DFT results

Cu9GaAl2 [P4/mmm], Cd substituting for Al, 1 in 8 | DFT (LDA) | N(E) within ~0.4 eV of EF 0.272 states/eV per atom
K2NaCuF6 elpasolite, gold atom occupying a copper lattice site, 1 in 4 | DFT (r2SCAN) (remark: doubtful: it includes the strain energy of another functional's geometry) | ΔE_sub 3.4 eV
CaY3 [P-6m2], (11-20) surface, 7.2 Å film | hybrid DFT (HSE06) | theoretical electronic band gap 0.0 eV
NaCl-type SnSe, zinc atom occupying a tin lattice site, 1 in 16 | r²SCAN+rVV10 (remark: doubtful: the cells may differ in a second way, such as a distortion that only some of them made, so their differences needn't come from the stated change) | ΔE_sub 0.0 eV
Mg2Zn3S4Se [Cm, monoclinic], neutral magnesium monovacancy (next to 3 S and 1 Se), 30-atom cell | DD-r²SCANH | theoretical energy gap between occupied and unoccupied states 0.000 eV | largest local spin magnetic moment μ_spin 0.564 μ_B
3R-CuAlO2 (11-20) surface, 7.1 Å film | PET-OMat-S (machine-learned potential) | surface energy 1.3 J/m2
ordered In0.8Al0.2P (100) surface [I-4m2, tetragonal], 8.2 Å film | r²SCAN+D4 | theoretical min. direct gap 1.785 eV; vs observed: In0.8Al0.2P (P63mc): band gap = 1.8 eV (nanostructure, 300 K, broad cathodoluminescence peak assigned to the shell)
WMoS3Se [Pmn21, orthorhombic] | rVV10 | theoretical min. direct gap 1.401 eV
CdSb2 [I4122, tetragonal], neutral antisite antimony on the cadmium sublattice, 24-atom cell, Cd-rich | DFT-PBEsol | ΔEf 1.1 eV
Cs2BaSn2Te4 [C2/m, monoclinic], neutral tellurium monovacancy (7-fold site), 27-atom cell, from the pure elements | r²SCAN+D3(BJ)-ATM | ΔEf 2.4 eV
GaAl5Sb6 [Pmm2, orthorhombic], neutral antisite gallium on the antimony sublattice (site 1 of 4), 48-atom cell | HLE16 (remark: doubtful: the moment doesn't fit the electron count, so bands are partly filled on this k-mesh) | total magnetic moment per cell 1.51 μ_B | largest local spin magnetic moment μ_spin 0.251 μ_B
SrNi2Si2 [I4/mmm] | hybrid DFT (HSE06) | N(E) within ~0.2 eV of EF 0.450 states/eV per atom
NiIn3 [P42/mnm, tetragonal], lead atom occupying an indium lattice site (6-fold site), 1 in 24 | optPBE-vdW (remark: doubtful: it includes the strain energy of another functional's geometry) | ΔE_sub 0.5 eV
Ca3RuO6 [R-3] | TM | largest local spin magnetic moment μ_spin 1.399 μ_B
MoSCl3 [P-1], As substituting for S, 1 in 8 | rVV10 | ΔE_sub 0.6 eV
Heusler MnFe2Si, beryllium atom occupying an iron lattice site, 25% Be | AM05 (remark: doubtful: the average over energy may be far from the value at the Fermi level itself, and can even change the other way) | degree of spin polarisation around EF 71.10 %